When Ni8AuInSn2 (space group P3m1) is calculated with vdW-DF2, the atomic volume is 15.5 Å³/atom.
We ran DFT-PBEsol on PbO2 (space group I4/m) and found that its atomic volume is 17.8 Å³/atom. Experimentally, PbO2 (P42/mnm) has a volume of 13.87 Å³/atom (diffraction).
When CsAuHgS2 (space group Cmme) is calculated with MACE-MPA-0 (machine-learned potential), the atomic volume is 32.1 Å³/atom.
We ran PBEsol+D3 on Rb₂SBr₄ (space group I4/mmm, #139) and found that its atomic volume is 35.7 Å³/atom.
We ran GFN1-xTB (tight binding) on Pb₇Se₃Te₄ (space group R-3m, #166) (R-3m atomic arrangement with 14% mixed pairs) and found that its atomic volume is 28.3 Å³/atom.
When SiSb₄Se₇ (space group P-3m1, #164) is calculated with DFT (LDA), the atomic volume is 24.2 Å³/atom.
When Ba₄Ta₂O₉ (space group P6₃/m, #176) is calculated with DFT-HSE06, the atomic volume is 17.7 Å³/atom. Experimentally, it has a volume of 17.83 Å³/atom (diffraction).
We ran DFT-PBEsol on TaNiGa (space group P-62m, #189) (biaxially strained by -2% in the (0001) plane) and found that its atomic volume is 13.7 Å³/atom.
We ran optB88-vdW on Sc₂BiS (space group R-3m, #166) and found that its atomic volume is 22.2 Å³/atom.
When Fe₄Si₃Ge₃ (space group C222, #21) (-1.5% [001] uniaxial strain) is calculated with DFT-PBEsol, the atomic volume is 12.4 Å³/atom.
We ran PET-OMat-S (machine-learned potential) on VFeGa (space group I4mm, #107) and found that its atomic volume is 12.8 Å³/atom.
We ran DFT-r2SCAN on SiSn (space group P-3m1, #164) (-2% [11-20] uniaxial strain) and found that its atomic volume is 26.8 Å³/atom.
We ran DFT-r2SCAN on NaLiGeTeO₆ (space group R3, #146) and found that its atomic volume is 11.4 Å³/atom.
When In₆S₂OSe₆ (space group Imm2, #44) is calculated with DFT-r2SCAN, the atomic volume is 28.5 Å³/atom.
When CrRh₅ (space group Cmmm, #65) is calculated with MACE-MPA-0 (machine-learned potential), the atomic volume is 13.9 Å³/atom.
We ran optB88-vdW on Na4CdAs2 (space group R-3m) and found that its atomic volume is 28.3 Å³/atom.
When Ga₇N₆Sb (space group R3m, #160) is calculated with DFT-r2SCAN, the atomic volume is 13.8 Å³/atom.
We ran DFT-r2SCAN on HgZn₆S₇ (space group R3m, #160) and found that its atomic volume is 20.4 Å³/atom.
When Cs₂TcFCl₅ (space group I4mm, #107) is calculated with r²SCAN+SOC, the atomic volume is 29.6 Å³/atom.
We ran PET-MAD-S 1.6 (machine-learned potential) on Na₆Si₂O₇ (space group P2/c, #13) (biaxially strained by -1% in the (001) plane) and found that its atomic volume is 12.9 Å³/atom.
When C₁₀H₂F₄O₂S (space group P-1, #2) (at a pressure of 1 GPa) is calculated with rVV10, the atomic volume is 10.9 Å³/atom. Measurements on C10H2F4O2S (P-1) at ambient pressure find a volume of 11.88 Å³/atom (120 K, diffraction).
We ran MACE-MPA-0 (machine-learned potential) on Ba₃SrMn₂O₆ (space group C2, #5) and found that its atomic volume is 17.7 Å³/atom.
We ran r²SCAN+D3(BJ) on PbIBr₂ (space group C2/m, #12) and found that its atomic volume is 44.1 Å³/atom.
When V2NbGa2 (space group P4/mbm) (-2.4% uniaxial strain along [110]) is calculated with DFT-PBEsol, the atomic volume is 14.5 Å³/atom.
When La₂YAlO₆ (space group R-3, #148) is calculated with SevenNet-0 (machine-learned potential), the atomic volume is 13.4 Å³/atom.
When RhSn₄ (space group P3₁21, #152) (at a pressure of 1 GPa) is calculated with DFT-PBEsol, the atomic volume is 22.5 Å³/atom.
We ran DFT-r2SCAN on Pt₃Ni₃GeSi₂ (space group I-4m2, #119) (at a pressure of 2 GPa) and found that its atomic volume is 14.2 Å³/atom.
When Ga₇AlTeSe₇ (space group P3m1, #156) (at a pressure of 2 GPa) is calculated with PET-OMAD-S+D3(BJ) (machine-learned potential), the atomic volume is 22.5 Å³/atom.
When CoNiSn2 (space group P21/m) is calculated with DFT-HSE06, the atomic volume is 16.1 Å³/atom.
We ran PET-OMat-S (machine-learned potential) on GdCoPbSi₂ (space group Aem2, #39) (at a pressure of 10 GPa) and found that its atomic volume is 17.6 Å³/atom.
We ran AM05 on Ti₃NiS₆ (space group R-3, #148) (biaxially strained by -0.8% in the (0001) plane) and found that its atomic volume is 16.0 Å³/atom. Experimentally, unstrained Ti3NiS6 (R-3) has a volume of 16.95 Å³/atom (diffraction).
When Ag₅Tl₃ (space group C2/m, #12) is calculated with DFT-HSE06 (remark: doubtful: the cells may differ in a second way, such as a distortion that only some of them made, so their differences needn't come from the stated change), the atomic volume is 21.4 Å³/atom.